Calculated properties

## WSSe (space group Imm2, #44), free-standing 2D crystal, 2 layers
PBE+D3(BJ) results
theoretical bandgap: 1.29 eV
expt.: WSSe (P3m1): optical gap 1.89 eV (film, 1 layer, 4 K, reflectance contrast and photoluminescence)

## alpha-moly disilicide (110) surface (space group I4/mmm, #139), 9.1 Å film
AM05 results
theoretical bandgap: 0.00 eV

## wurtzite aluminium arsenide
LDA results
theoretical bandgap: 1.59 eV
expt.: AlAs (cubic, F-43m): band gap 2.16 eV (indirect)

## In2GaTe2Se (11-20) surface (space group P3m1, #156), 4.2 Å film
PBEsol results
theoretical bandgap: 0.00 eV

## CdHgSe2 (11-20) surface (space group P3m1, #156), 4.4 Å film
HSE06 results
theoretical bandgap: 2.53 eV

## Al4Ga2TeSe5, sheet
r2SCAN results
theoretical bandgap: 2.35 eV

## half-Heusler TiPtSn
r²SCANh results
theoretical bandgap: 1.53 eV

## SnSi3 (11-20) surface (space group R3m, #160), 6.1 Å film, hydrogen-capped
HSEsol results
theoretical bandgap: 2.04 eV

## GaAlN2 (11-20) surface (space group R3m, #160), 7.8 Å film
PBE0@PBE results
theoretical bandgap: 3.91 eV

## YCoC2 (010) surface (space group Amm2, #38), 4.5 Å film
PBE results
theoretical bandgap: 0.00 eV

## Y2O3 (space group R-3c), (0001) surface, 12.7 Å film
HSE06@PBE results
theoretical bandgap: 3.71 eV
expt.: bulk Y2O3 (cubic, Ia-3): band gap 5.6 eV

## Sn3GeO4 (space group I4mm), sheet, 2 layers
HSE06@PBE results
remark: doubtful: the step to a band edge, which was taken from another method's bands, may not hold here
theoretical bandgap: 2.00 eV

## Pt3NiSi4 (space group P21/m), (010) surface, 3.5 Å film
r²SCAN+rVV10 results
theoretical bandgap: 0.00 eV

## diamond cubic elemental silicon (111) surface, 6.3 Å film, hydrogen-capped
HSE06 results
theoretical bandgap: 2.09 eV
expt.: bulk Si (diamond, Fd-3m): band gap 1.11 eV (298 K)

## ReCoB, film, in (100) orientation,, about 8 Å thick
PW91 results
theoretical bandgap: 0.00 eV

## InScO3 (space group R3c), (11-20) surface, 8.2 Å film
HSE06 results
theoretical bandgap: 3.31 eV

## Mg3Lu, film, in (111) orientation,, about 10 Å thick
LDA results
theoretical bandgap: 0.00 eV

## GaAlNAs (11-20) surface (space group P3m1, #156), 7.1 Å film
LDA results
theoretical bandgap: 0.48 eV

## Cd2HgTe3 (100) surface (space group I-4m2, #119), 7.1 Å film
PBE results
theoretical bandgap: 1.12 eV

## Ge2STe (space group Cm, #8)
PBE results
theoretical bandgap: 0.42 eV

## wurtzite magnesium selenide (11-20) surface, 6.3 Å film
PW91 results
theoretical bandgap: 2.82 eV
expt.: bulk MgSe (zinc blende, F-43m): band gap 4.05 eV (300 K)

## hexagonal antiperovskite Ba3NSb
HSE06 results
theoretical bandgap: 1.49 eV

## Ag2Cr3S6Te (space group P-62m, #189)
HSE06 results
theoretical bandgap: 0.00 eV

## InGaSe2 (space group R3m, #160)
PBE+D3 results
theoretical bandgap: 0.34 eV